compound & space group & case & functional & computed electronic band gap [eV] & lab value \\
\hline
B$_{4}$TiY & P6/mmm, hexagonal & lattice parameters set to YZrB$_{4}$ values & HSE06 & 0.00 & - \\
N$_{4}$TaTiZr$_{2}$ & Pmm2, orthorhombic & - & rev-vdW-DF2 & 0.00 & - \\
S$_{4}$WZn & C2/c, monoclinic & - & B1WC & 0.50 & - \\
Fe5Al4Si & P4/mmm & - & r2SCAN+SOC & 0.00 & - \\
ClCsO$_{6}$Ti & P312, trigonal & - & HSE06 & 2.97 & - \\
AlGe$_{2}$In$_{3}$S$_{2}$ & C2, monoclinic & lattice parameters set to AlIn$_{3}$Si$_{2}$S$_{2}$ values & LDA & 0.29 & - \\
AlCV$_{2}$ MAX phase & - & biaxially strained by -1.5% in the (10$\bar{1}$0) plane, cell otherwise fixed & HISS & 0.00 & unstrained AlCV2 (MAX phase, P63/mmc): band gap = 0 eV (a metal, no gap) \\
Al$_{2}$GaN$_{3}$ & P$\bar{3}$m1, trigonal & +2% strain along the [11$\bar{2}$0] axis, no transverse cell relaxation & B1WC & 3.88 & Al2GaN3 (alloy, P63mc): band gap = 4.87 eV (film, optical transmittance and reflectance) \\